Formula; Symmetry; Case; Theory; Remark; Result; observed
ordered GeS0.2Se0.2Te0.6; No. 8; (001)-plane biaxial strain: -1%; r²SCAN+SOC; -; cell volume per atom 26 Å³ per atom; -
ScRbTe2; No. 194; (0001)-plane biaxial strain: +0.8%; PBEsol; -; "lowest Γ-point phonon frequency excluding acoustic modes (imaginary reported as negative) 31.96 cm⁻¹; mean clamped-ion dielectric constant 8.282; mean long-wavelength refractive index 2.878"; -
RhV; No. 123; using the VPt cell parameters; PBEsol; -; net magnetic moment μ 0.0 μB per atom; -
Ge3Sn3S4Se2; No. 156; -; PET-OMat-S (machine-learned potential); -; cell volume per atom 24 Å³ per atom; -
Al4Rh3W; No. 47; -; r2SCAN; -; "calculated density 9.099 g/cc; mean nearest-neighbour distance 2.568 Å; length of lattice vector a 2.927 Å; cell parameter along the b axis 4.337 Å; c 8.633 Å; average distance from the W site to its 8 nearest neighbors 2.644 Å"; -
Ga2Te5; C2/m; -; rVV10; -; electron band mass 0.41 m0; -
ordered InAs0.25P0.75; No. 221; uniaxially strained by +2% along [110], zero transverse strain; r2SCAN; -; "mean nearest-neighbour distance 2.773 Å; minimum first-shell distance around In 2.773 Å; d_max from In to its first coordination shell 2.801 Å"; -
LaCsS2O8; No. 164; -; r²SCAN+D3(BJ)-ATM; -; calculated smallest direct gap 5.398 eV; -
Ba2SrLa3Ca6; I4mm; +1.5% biaxial strain in the (110) plane; HISS; -; cell volume per atom 49 Å³ per atom; -
Ir2FeCr5N2; No. 139; -; r2SCAN; doubtful: the cells may be in different spin or electronic states, so their differences needn't come from the stated change; cell volume per atom 12 Å³ per atom; -
Al3As2Sb; No. 44; (010)-plane biaxial strain: +4.5%; PET-OMat-S (machine-learned potential); -; "mean κ_lat (T = 300 K) 25.61 W/(m K); lattice thermal conductivity (κxx + κyy + κzz)/3 at 300 K with one isotope per element 26.00 W/(m K)"; -
ordered Rb0.5K0.5ZnP; No. 164; -; r²SCANh+SOC; -; calculated Eg 1.7 eV; -
HfZr2CN2; I4mm; -; PET-OMAD-S (machine-learned potential); -; E_form -1.7 eV/atom; -
ordered MgSn0.5Si0.5P2; No. 82; -; PBEsol; -; Debye temperature ΘD from the average sound velocity 371.0 K; -
GdIr2Si2; I4/mmm; -2% biaxial strain in the (001) plane; PET-OMat-S (machine-learned potential); -; cell volume per atom 16 Å³ per atom; -
Ga6PdY; No. 123; -; PBEsol; -; bulk modulus K 89 GPa; -
LaIrGa3; I4mm; -; vdW-DF-C09; -; cell volume per atom 20 Å³ per atom; -
Ir2FeTa; No. 119; -; PBEsol; "not the ground state; without LO-TO splitting"; ω_max(Γ) 199 cm⁻¹; -
Pt4SO3; No. 121; -; PET-OMAD-S (machine-learned potential); -; cell volume per atom 14 Å³ per atom; -
ZnSn2PbS4; No. 8; +3% (100) biaxial strain, out-of-plane dimension fixed; r2SCAN; without LO-TO splitting; ω_max(Γ) 316 cm⁻¹; -
BiSnCu2Au2; No. 107; -; PBEsol; -; cell volume per atom 19 Å³ per atom; -
MgY2Ni2; Immm; at 1.5 GPa; HSE06; -; calculated Eg 0.0 eV; -
CsAs; Cmcm; -; r2SCAN; -; cell volume per atom 39 Å³ per atom; CsAs (P-62m): volume 37.44 Å³/atom (diffraction)
SrWF6; P312; -; BEEF-vdW; without LO-TO splitting; ω_max(Γ) 591 cm⁻¹; -
BaB2C2; No. 140; -; r2SCAN; -; E_form -0.3 eV/atom; -
CdLiPTe4; No. 82; ε_[110] = -2.4%, uniaxial; PBEsol; -; calculated smallest direct gap 0.931 eV; -
Au5AgGa; P4/mmm; -; PBEsol; -; cell volume per atom 18 Å³ per atom; -
AuCoBa2N; No. 123; at 3 GPa; LDA; -; DOS within ~0.2 eV of EF 0.418 states/eV per atom; -
Ga3InAs3N; No. 6; -; PBEsol; -; cell volume per atom 21 Å³ per atom; -
Al2InPAs2; No. 71; -; HISS+SOC; -; cell volume per atom 19 Å³ per atom; -
CuNi2Pt3; No. 123; -; vdW-DF-C09; -; "DOS within ~0.2 eV of EF 1.403 states/eV per atom; spin polarization around the Fermi energy -28.70 %; maximum site-projected spin moment 0.564 μB"; -
In2TeS; Pmn21; -1% uniaxial strain along [001]; r²SCAN+D4; -; "mean clamped-ion dielectric constant 9.520; mean long-wavelength refractive index 3.086"; -